Calculations on NaLaCd2O4 in C2/c with r2SCAN meta-GGA yield a net spin moment of 0.00 μ_B/atom.
Calculations on NbCoSn in F-43m with r2SCAN meta-GGA yield a net spin moment of 0.00 μ_B/atom.
Calculations on Hf3TcCl2 in P4mm with rev-vdW-DF2 yield a heat of formation of -0.85 eV per atom.
With r2SCAN meta-GGA, we obtain for PdH in F-43m an electrical resistivity at 300 K of 6.9 uOhm cm.
With r2SCAN, an upper bound, we obtain for LiBe2BS4 in I-42m a ferroelectric double-well depth of 0.0 meV atom⁻¹ and a ferroelectric switching barrier of 0.0 meV atom⁻¹.
With phonons alone in PBEsol, at 300 K, we obtain for LiCu2S2 in P-4m2 a 300 K mean free path of conduction electrons of 6.2 nm.
Calculations on CaCuP in P6_3/mmc with r2SCAN+rVV10 yield a calculated energy band gap of 0.00 eV. In the lab, CaCuP (hexagonal, planar Cu-P sheets, P63/mmc) shows a band gap of 0.9 eV (film, optical transmission and reflection).
With r2SCAN+rVV10, we obtain for Mg2TaN3 in Cc a volume per atom of 10.3 Å3/atom.
Calculations on ScSeBr in Pmmn with r2SCAN meta-GGA yield a conduction-band effective mass of 1.18 m0.
Calculations on LaSnBi in Cmcm with phonons alone in PBEsol, at 300 K yield a 300 K mean free path of conduction electrons of 10.6 nm.
With r2SCAN+D3, we obtain for BiIBr2 in Pnma a calculated energy band gap of 2.64 eV.
With r2SCAN meta-GGA, we obtain for Nb3Si2 in P4/mbm a net spin moment of 0.00 μ_B/atom.
Calculations on MgPdSn in F-43m (wavelength: 633, thickness: 10) with PBEsol, for the best-conducting or the mean polarisation yield a lowest plasmon resonance energy (max-conductivity or avg. polarization) of 2.52 eV.
With phonons alone in r2SCAN, at 300 K, we obtain for SrPdH in P4/mmm an electron MFP at room temperature from r²SCAN of 16.6 nm.
With r2SCAN+rVV10, we obtain for SCl in Aea2 a net spin moment of 0.00 μ_B/atom.
With r2SCAN+rVV10, we obtain for Cs4PtH4 in P4/nmm a heat of formation of -0.35 eV per atom.
Calculations on K3Tl3As2 in R32 with r2SCAN with spin-orbit coupling yield a r2SCAN+SOC band gap of 0.82 eV and a topological bandgap Eg from r2SCAN of 0.00 eV.
Calculations on NaIn(CO3)2 in C2/c with HSE06, of the electrons alone, at long wavelengths yield a double refraction of 0.184 and a refraction index of 1.617.
Calculations on HfBr in R-3m with r2SCAN meta-GGA yield a plasmonic quality factor −ε1/ε2 at 633 nm of 0.00, an optical reflectance for 633 nm light of 30 % and a daylight transmittance at a film thickness of 10 nm of 50 %.
Calculations on SrTiO3 in Ima2 with r2SCAN meta-GGA yield a heat of formation of -3.45 eV per atom. Experiment gives SrTiO3 (Pm-3m) a formation enthalpy of -400.9 kcal/mol (298 K).
Calculations on tetragonal BiCoO3 in P4mm with r2SCAN meta-GGA yield a maximum local magnetic moment of 2.62 Bohr magnetons, a spontaneous magnetization of 0.00 T and an energy by which FM order is favored over the best competing order of -188 meV per magnetic atom. Measurements on BiCoO3 (P4mm) find an ordered moment of 2.93 μB (tetragonal, for Co, 300 K).
With r2SCAN+rVV10, we obtain for hexagonal CuS a minimum plasma frequency over polarization directions of 1.46 eV, a flat-surface absorptance averaged over the solar spectrum of 59 %, a plasmonic quality factor −ε1/ε2 at 633 nm of 0.00 and an optical reflectance for 633 nm light of 12 %.
Calculations on Ba2ZnSi2O7 in C2/c with r2SCAN+rVV10 yield a ρ of 4.79 g/cm^3, a formation energy ΔEcp relative to the most competing phases of -25 meV atom⁻¹ and a cohesive energy (E_coh) of 6.02 eV per atom. As measured, Ba2ZnSi2O7 (C2/c) has a density of 4.75 g/cm³ (Eu-doped).
With r2SCAN meta-GGA, we obtain for Mg2HfRu2 in I4/mmm a width of the energy window where the principal components of Re ε differ in sign of 0.00 eV, a CIE 1976 a,b chroma of 6, a L* value of 74, an a* of 0.00, a b* (yellowness/blueness) of 6 and a minimum plasma frequency over polarization directions of 4.09 eV.
With r2SCAN meta-GGA, we obtain for MoN in Pm-3m a heat of formation of -0.44 eV per atom. In the lab, MoN (phase not stated) shows a formation enthalpy of -17 kcal/mol.
With r2SCAN meta-GGA, we obtain for Li2(BF4)F in I4_1/amd a heat of formation of -3.15 eV per atom.
With r2SCAN+rVV10, we obtain for SrMg2As2 in P-3m1 a static εr of 13.0.
Calculations on Th2Pd3Ge4 in Cmcm with GGA-PBEsol yield a full-QHA αV/3 at room temperature (PBEsol) of 13.4 ×10⁻⁶ K⁻¹ and a PBEsol percentage of the other modes' thermal expansion cancelled at room temperature by phonons that stiffen on expansion of 0.0 %.
With r2SCAN+rVV10, we obtain for LiHgTa2O6 in R-3 a volume per atom of 14.5 Å3/atom.
With HSE06 hybrid DFT, we obtain for BaBiO2I in I4mm a calculated energy band gap of 2.90 eV.
With r2SCAN meta-GGA, we obtain for KC8 in Fmmm a highest zone-centre vibrational wavenumber excluding the longitudinal-optical (LO) shift of 1368 1/cm, a frequency of the lowest-lying optical mode of 74 1/cm and a phonon ω_rms of 921 1/cm. In the lab, KC8 (Fddd) shows a highest zone-centre phonon of 1522 cm⁻¹ (Raman).
With self-consistent phonons (a learned potential corrected by r2SCAN, on DFT's structure as the potential relaxed it when warm), we obtain for CsK2PdF5 in P4/mbm a vibrational free energy F_vib at room temperature (SCPH, r²SCAN-corrected ML potential) of -19.8 meV atom⁻¹ and a σ^A (300 K, SCPH, r²SCAN-corrected ML potential) of 0.28.